Simulation summary

revPBE predicts that YLaAl2O6 [P-3m1] has a calculated band gap of 3.52 eV.
DFT-HSE06 gives MgO a calculated band gap of 6.16 eV. Experimentally, it has a band gap of 7.8 eV (rock-salt, approximate).
HSE06@PBE predicts that AsO4Tl [No. 82] has a calculated band gap of 3.02 eV.
TPSS gives GePt6Si2 [No. 189] a calculated band gap of 0.00 eV.
DFT-PBE predicts that O9Pb3TiZr2 [No. 38] (at 6 GPa) has a calculated band gap of 2.72 eV.
DFT (LDA) gives Br3Li2 [No. 167] (at 2 GPa) a calculated band gap of 0.00 eV.
HSE06@PBE gives α-quartz BeF2 [No. 152] ((0001) biaxial strain, ε = +1.5%) a calculated band gap of 10.59 eV.
HSE06@PBE gives Br6Cd2Mg [No. 164] a calculated band gap of 3.08 eV.
DFT-r2SCAN gives HfSe4Sn [No. 74] (remark: doubtful: the gap is so narrow that the bands may be crossed or inverted) a calculated band gap of 0.02 eV.
rev-vdW-DF2 predicts that ZrNbSn2S4Se4 [P3m1] has a calculated band gap of 0.00 eV.
DFT-PBE gives Ge2Sb2SeTe4 [No. 8] a calculated band gap of 0.00 eV. Experiment gives Ge2Sb2SeTe4 (alloy, R-3m) a band gap of 0.59 eV (film, FTIR reflectance and ellipsometry).
HSEsol gives Ca2O4Ru [No. 64] a calculated band gap of 0.00 eV.
DFT-PBE predicts that 6H-SZn (input structure: variant 2 in space group P63mc) has a calculated band gap of 2.04 eV. In the lab, it shows a band gap of 3.84 eV (6H).
DFT-r2SCAN gives GaMg4Sb [No. 166] a calculated band gap of 0.00 eV.
DFT-r2SCAN predicts that MgO2Zn [No. 166] ((0001) biaxial strain, ε = -1.5%) has a calculated band gap of 3.46 eV. When MgO2Zn (alloy, P63mc) is measured, the band gap is 4.5 eV (film).
PBE+U gives GeO8Si3 [No. 12] (using the SnSi3O8 cell parameters) a calculated band gap of 2.30 eV.
DFT-r2SCAN gives ReS4Se4W3 [No. 156] (at 4 GPa) a calculated band gap of 0.00 eV.
DFT (LDA) predicts that Ag3Cu2In2Ni [No. 38] has a calculated band gap of 0.00 eV.
DFT (LDA) gives GaLa2O6Sc [No. 148] (using the La2GaAlO6 cell parameters) a calculated band gap of 4.60 eV.
HSE06@PBE gives Al3GaMgO8Zn [No. 160] ((0001) biaxial strain, ε = -0.8%) a calculated band gap of 5.87 eV.
DFT-PBE gives GaO3Sc [No. 8] a calculated band gap of 2.80 eV.
HSE06@PBE predicts that Ba3SrO2Br4 [Cm] (on the lattice of Ba3SrO2I4) has a calculated band gap of 4.53 eV.
GW (G₀W₀@PBE) gives monoclinic HfO2 [P21/c] a calculated band gap of 5.65 eV. When it is measured, the band gap is 5.7 eV (monoclinic).
DFT-PBEsol predicts that O3SnSr [No. 74] has a calculated band gap of 1.54 eV. As measured, O3SnSr (Pnma) has a band gap of 3.88 eV (powder, optical absorption edge).